Simulation summary

ThPd4Al8 [I4/mmm], Zn substituting for Pd, 6.25% Zn by r2SCAN → unit-cell parameter a 8.896 angstrom, lattice constant c 5.391 angstrom, avg. dopant–NN distance (10 neighbors) 2.698 angstrom, volumetric strain based on volume per atom 0.055 %
AuGa [Pnma] by PBE (remark: doubtful: the k-mesh, or the interpolation on it, may be too coarse) → unit-cell parameter a 6.181 angstrom, b 3.715 angstrom, lattice constant c 6.455 angstrom [experimental value: a = 6.267, b = 3.421, c = 6.397 Å (diffraction, on the paper's own axes)]
Mn2GaSi [Pmn21] by PBE → average volume per atom 13.1 Å³/atom
Sn3Si [P-4m2] by PBEsol → ρ_calc 5.190 g/cm^3, mean nearest-neighbour distance 2.676 angstrom, average distance from Si to its 4 nearest neighbors 2.638 angstrom, average distance from Sn to its 4 nearest neighbors 2.741 angstrom
Ge3C2 [Cm] by PBE → ΔHf 0.77 eV per atom
Ir2PtAl4 [C2/m] by r2SCAN → average DOS within approximately ±0.4 eV of the Fermi level 0.454 states/eV per atom
Mg2Zn2STe3 [Cm], (010) surface plane, 6.4 Å thick layer by PBEsol → mean nearest-neighbour distance 2.480 angstrom, slab thickness between the outermost nuclei 4.873 angstrom, shortest nearest-neighbor distance 2.317 angstrom
Ge2PBr, Te substituting for Br in a sheet, 25% Te doping by PBE → electron work function 5.21 eV
La2ScInO6 [P21/c] by PBE → shortest nearest-neighbor distance 2.122 angstrom
Ge5Sn [I-4m2] by PBEsol (remark: doubtful) → average DOS within approximately ±0.4 eV of the Fermi level 0.080 states/eV per atom
WMoGe2Si2 [C2/m], neutral antisite W on the Mo sublattice, supercell size: 36 atoms by PBEsol → average outward displacement of the defect's nearest neighbors 0.003 angstrom, largest host-atom relaxation distance 0.004 angstrom
MgZnHg2Te4 [I-4] by PBEsol → ΔHf -0.38 eV per atom
niobium(IV) oxide [C2/m], (100) surface plane, 18.4 Å thick layer by PBEsol → surface energy γ 1.41 J/m^2
Cd6Hg2SeSTe6 [R3m] by Stillinger-Weber (force field) → G_VRH 20.70 GPa, Hill-averaged Young's modulus 53.97 GPa, C11 75.40 GPa, C12 31.57 GPa, C13 29.75 GPa, C33 78.98 GPa
CuIn2O4 [Fd-3m], neutral In self-interstitial, 28 atoms per supercell, pure elements as reference by MACE-MPA-0 (machine-learned potential) → defect formation energy -0.87 eV
chromium tetraboride [Immm] by rSCAN → average DOS within approximately ±0.4 eV of the Fermi level 0.121 states/eV per atom